First-principles data

KEuCu2Te4 (P4mm) by r2SCAN+rVV10 -> ω_p 4.12 eV, v_F,rms 5.75 ×10⁵ m/s, ρλ 28.2 ×10⁻¹⁶ Ω m², lowest free-carrier plasma energy 0.19 eV, largest intraband plasma frequency 5.05 eV, resistivity–mean free path product along the best axis 18.9 ×10⁻¹⁶ Ω m²
Br8 Hg2 V3 (C2/m, No. 12) by r2SCAN+U+rVV10 -> ρλ product along the least favorable axis 979 ×10⁻¹⁶ Ω m², transport spin polarization 80 %
Sb2 Sn1 Te3 (P-3m1, No. 164) by r2SCAN+rVV10 -> bulk modulus B 35 GPa
Cd1 Cl8 Ir1 Na2 (P2/m, No. 10) by r2SCAN+rVV10 -> mean Na Bader volume 9.0 Å^3, mean Cd Bader volume 17.4 Å^3, mean Ir Bader volume 14.1 Å^3, mean Cl Bader volume 29.6 Å^3
perovskite GdVO3 by r2SCAN+U -> Gd 5d orbital occupancy per atom 1.2, centre of gravity of the occupied Gd 5d states with respect to the top of the valence band -4.91 eV, Gd 4f orbital occupancy per atom 7.1, centre of gravity of the occupied Gd 4f states with respect to the top of the valence band -4.40 eV, V 3d orbital occupancy per atom 3.1, centre of gravity of the occupied V 3d states with respect to the top of the valence band -2.69 eV
Au4 Si2 Sn2 Y3 (Immm, No. 71) by r²SCAN -> Fermi-level DOS projected onto Y 4d orbitals (per eV per Y atom) 0.53, Fermi-level DOS projected onto Au 5d orbitals (per eV per Au atom) 0.071, Fermi-level DOS projected onto Sn 5s orbitals (per eV per Sn atom) 0.025, Fermi-level DOS projected onto Sn 5p orbitals (per eV per Sn atom) 0.24, Fermi-level DOS projected onto Si 3p orbitals (per eV per Si atom) 0.093
LiBBr4 (P-42c) by HSE -> calculated electronic band gap 5.86 eV
C2 Hf2 Ti1 (C2/m, No. 12) by r²SCAN -> shortest Ti–C bond length 2.09 Å, shortest Hf–C bond length 2.21 Å
Ag1 Cl6 Cu1 In1 (C2, No. 5) by r²SCAN -> electron DOS effective mass 3.2 m0, effective density of states for electrons at room temperature 1.4e+20 cm^-3, gap to the next-higher conduction band in the same spin channel 2.23 eV, separation between the spin-up and spin-down conduction band minima 1.99 eV, hole mass 1.3 m0, effective hole mass for density of states calculations 0.91 m0
Cr1 Mn1 Zn2 (Pm, No. 6) by r²SCAN -> Bader partial charge averaged over Cr sites 0.35 e, Bader partial charge averaged over Mn sites 0.20 e, Bader partial charge averaged over Zn sites -0.28 e
Na2Mg5(PO4)4 (P-1) by r²SCAN -> V/N 11.2 Å³/atom [experiment: volume 11.21 Å³/atom (297 K, diffraction)]
IrBi2 (P21/c) by r2SCAN+rVV10 -> ω_p 1.13 eV, v_F,rms 4.04 ×10⁵ m/s, ρλ 163 ×10⁻¹⁶ Ω m², lowest free-carrier plasma energy 0.72 eV, largest intraband plasma frequency 1.29 eV, resistivity–mean free path product along the best axis 128 ×10⁻¹⁶ Ω m²